DFT results

Q: What does r2SCAN give for RbAuC2 (P4/mmm)?
A: The ε$_∞$ (isotropic average) is 3.751, the isotropically averaged refractive index n(λ → ∞) is 1.937 and the birefringence Δn (n$_e$ − n$_o$) is 0.822.

Q: What does PBEsol give for TiVAl2 (P4/mmm)?
A: The ΔE$_f$ is -0.3 eV/atom.

Task: estimate the PBEsol result for AlLu$_3$ (Pm-3m, no. 221).
Answer: ΔE$_f$ -0.2 eV/atom

Task: estimate the HSE06 result for CoPS (Pmn21) (+2% uniaxial strain along [100], other dimensions held).
Answer: calculated band-gap energy 1.3 eV
In experiments on unstrained CoPS (pyrite-type derivative, tetragonal), the band gap is 0.4 eV (298 K).

Q: What does MACE-MPA-0 (machine-learned potential) give for La$_3$K$_3$S$_3$Te$_2$Se (Cm, no. 8)?
A: The ΔE$_f$ is -1.8 eV/atom.

Q: What does OFR2 give for TiAg2 (P6/mmm) (remark: doubtful: it includes the strain energy of another functional's geometry)?
A: The ΔE$_f$ is 0.1 eV/atom.

Q: What does r2SCAN give for Sc$_3$InY$_2$O$_6$ (C2/m, no. 12)?
A: The calculated band-gap energy is 0.0 eV.

Q: What does optB88-vdW give for Zn$_3$Sr$_2$Ge (R-3m, no. 166)?
A: The V/N is 22 Å3/atom.

Task: estimate the rSCAN result for AlB$_3$P$_3$As (Pm, no. 6).
Answer: effective mass of electrons 0.35 m₀

Task: estimate the r2SCAN result for Sc2HfPd (P4/mmm) (on the lattice of Sc2HfCu).
Answer: phonon resistivity ρ$_{ph}$ perpendicular to c at T = 300 K 40.44 μΩ-cm, ρ$_{ph}$(300 K) along c 66.11 μΩ-cm, electron-phonon coupling constant λ 0.785 and conduction-electron mean free path at 300 K 3.011 nm

Task: estimate the LDA result for Ti3Pt (Pm-3n).
Answer: density of states N(E) averaged over approximately E$_F$ ± 0.2 eV 1.278 states/eV per atom

Q: What does r2SCAN give for NiTiSb (F-43m, no. 216)?
A: The V/N is 17 Å3/atom.
Experimentally, it has a volume of 16.92 Å³/atom (diffraction).

Task: estimate the r2SCAN result for SrNa$_2$SbF (P4/mmm, no. 123) (remark: doubtful: two programs disagree under PBEsol).
Answer: hole effective mass m$_h$* harmonically averaged over directions 0.307 m₀

Task: estimate the HSE06 result for AgMg$_5$ (R32, no. 155).
Answer: density of states N(E) averaged over approximately E$_F$ ± 0.2 eV 0.243 states/eV per atom

Task: estimate the PBEsol result for TiSnO4 (I-4m2).
Answer: ΔE$_f$ -2.4 eV/atom

Task: estimate the LDA (VWN) result for Zr$_3$TaC$_2$N$_2$ (P-6m2, no. 187) (on the lattice of TaNb3C2N2).
Answer: density of states N(E) averaged over approximately E$_F$ ± 0.2 eV 0.349 states/eV per atom

Q: What does GFN1-xTB (tight binding) give for 2H-SiGe (+2.4% shear strain between [11-20] and [0001])?
A: The elastic strain energy is 1.230 meV per atom and the shearing stress is 0.709 GPa.

Task: estimate the SCAN+rVV10 result for MgKRbH$_4$ (I4mm, no. 107) (at 10 GPa).
Answer: V/N 13 Å3/atom

Task: estimate the r2SCAN result for Cu$_2$Mg$_2$Eu$_3$P$_4$ (P-3m1, no. 164).
Answer: elastic stiffness constant C$_{13}$ 37.42 GPa, elastic stiffness constant C$_{33}$ 104.8 GPa, elastic stiffness constant C$_{44}$ 52.54 GPa, maximum spin magnetic moment on a single atom 6.864 Bohr magnetons, ν$_{VRH}$ 0.206 and longitudinal sound speed in the polycrystalline material 4.945 km s⁻¹

Task: estimate the r2SCAN result for CdCa$_4$Ba (P4/mmm, no. 123) (+3% biaxial strain in the (001) plane).
Answer: V/N 42 Å3/atom

Task: estimate the r2SCAN result for VY$_2$PO$_8$ (I-4m2, no. 119).
Answer: ΔE$_f$ -3.3 eV/atom

Q: What does r2SCAN give for In$_3$BN$_2$P$_2$ (P-4m2, no. 115)?
A: The ΔE$_f$ is 0.0 eV/atom.

Q: What does SCAN+rVV10 give for CoTa$_5$ (P2/m, no. 10)?
A: The density of states N(E) averaged over approximately E$_F$ ± 0.4 eV is 0.724 states/eV per atom, the spin polarisation of the electronic states near the Fermi level is -0.34 % and the maximum spin magnetic moment on a single atom is 1.489 Bohr magnetons.

Q: What does TM give for Au$_7$Si (Fm-3m, no. 225)?
A: The V/N is 17 Å3/atom.

Q: What does HSE06 give for ZrMn2S6 (P-3m1) (remark: doubtful: the gap is so narrow that the bands may be crossed or inverted)?
A: The calculated band-gap energy is 0.1 eV.

Task: estimate the r2SCAN+rVV10 result for AlGaPbSe$_4$ (P4/nbm, no. 125).
Answer: V/N 26 Å3/atom

Q: What does optB86b-vdW give for ZrHfCSb (P-6m2, no. 187)?
A: The density of states N(E) averaged over approximately E$_F$ ± 0.2 eV is 0.483 states/eV per atom.

Task: estimate the BEEF-vdW result for AlIn$_4$SbP$_4$ (Imm2, no. 44).
Answer: ΔE$_f$ -0.2 eV/atom

Q: What does r2SCAN give for Zn$_2$Ni$_3$CoSc$_6$ (I4mm, no. 107) (-0.8% biaxial strain in the (001) plane)?
A: The lattice parameter a is 4.468 Å, the lattice parameter c is 19.52 Å, the ρ is 5.415 g/cm^3, the mean nearest-neighbour distance is 2.734 Å, the min. Zn–1NN distance is 2.853 Å and the largest Zn–ligand distance in the first coordination shell is 3.340 Å.

Task: estimate the r2SCAN result for Al$_2$Mn$_5$ (C2/m, no. 12) (at 6 GPa).
Answer: V/N 11 Å3/atom

Q: What does r2SCAN give for WAlN$_3$ (P2$_1$/m, no. 11)?
A: The ΔE$_f$ is -0.7 eV/atom.

Q: What does r2SCAN give for HP-bismuth sesquioxide (+1.6% biaxial strain in the (10-10) plane) (remark: without LO-TO splitting)?
A: The top zone-centre optical mode is 570 cm⁻¹.